Computed values

Crystal	Symmetry	System	Method	Remark	Result	observed
tetragonal AuPt<sub>2</sub>Zn	P4/mmm, #123	-	PET-OMat-S (machine-learned potential)	-	B<sub>0</sub> 182 GPa	-
trigonal TiReS<sub>3</sub>Se	P3m1, #156	-	rVV10	-	B<sub>0</sub> 51 GPa	-
CoRuPd2Si2	P-4m2	-	PBEsol	-	DOS near E<sub>F</sub> (about ±0.4 eV) 0.811 states/eV per atom; spin polarisation in the vicinity of the Fermi level -39.07 %; maximum phonon frequency at Γ (simulation cell) 422.4 cm-1; maximum atom-resolved spin moment 1.095 μ_B	-
tetragonal Sc<sub>3</sub>TiRh<sub>2</sub>	P4mm, #99	-	PBEsol	-	ΔH<sub>f</sub> -0.55 eV/atom	-
orthorhombic ordered Ga<sub>0.4</sub>Al<sub>0.6</sub>N	Imm2, #44	at 15 gigapascals	HSE06	-	computed bandgap 4.53 eV	Ga0.4Al0.6N (alloy, wurtzite, P63mc): band gap 4.72 eV (film, 295 K, optical transmission)
tetragonal Nb<sub>4</sub>Rh<sub>4</sub>Ga<sub>2</sub>BiSb	I-4, #82	-	HSE06	-	computed bandgap 0.98 eV	-
tetragonal ZrTiAg	I4mm, #107	-	rev-vdW-DF2	-	frequency of the lowest Γ-point optical mode (negative values denote imaginary frequencies) 122.6 cm-1	-
zinc-blende GeC	F-43m, #216	-	GFN1-xTB (tight binding)	-	ΔE<sub>mix</sub> vs. Fd-3m Ge and Fd-3m C 1050 meV atom⁻¹	-
orthorhombic MgIn<sub>2</sub>	Cmmm, #65	-	PBEsol	-	cell volume per atom 23.5 A^3/atom	-
Pb4Se3Te	R3m	-	HSE06	-	computed bandgap 1.22 eV	-
RuLaBa$_2$O$_6$	P$\bar{1}$	+1% biaxial strain parallel to (100)	HSE06	not the ground state	maximum atom-resolved spin moment 1.892 μ_B; strain energy E<sub>s</sub> 1.718 meV atom⁻¹; mean in-plane normal stress in the tension-positive convention 1.785 GPa	unstrained RuLaBa2O6 (P-1): ordered moment 1.96 μB (powder, for Ru, neutron diffraction)
rhombohedral CaZrBi<sub>2</sub>	R-3m, #166	-	PBEsol	-	cell volume per atom 28.9 A^3/atom	-
HfTiIn	P4/nmm	-	r²SCAN	-	frequency of the lowest Γ-point optical mode (negative values denote imaginary frequencies) 72.36 cm-1	-
rhombohedral SrAu<sub>4</sub>P<sub>2</sub>	R-3m, #166	-	r2SCAN+D3(BJ)	-	DOS near E<sub>F</sub> (about ±0.2 eV) 0.170 states/eV per atom	-
monoclinic MoTeS<sub>4</sub>	P2/m, #10	-	HSE06	doubtful: it includes the strain energy of another functional's geometry	ΔE<sub>mix</sub> vs. R-3m TeS<sub>2</sub> and R-3m MoS<sub>2</sub> -28.41 meV atom⁻¹	-
trigonal InGa<sub>2</sub>AsSb<sub>2</sub>	P3m1, #156	(0001) in-plane biaxial strain of -3.6%, no out-of-plane cell relaxation	SevenNet-0 (machine-learned potential)	-	strain energy E<sub>s</sub> 23.66 meV atom⁻¹; mean in-plane normal stress in the tension-positive convention -3.786 GPa	-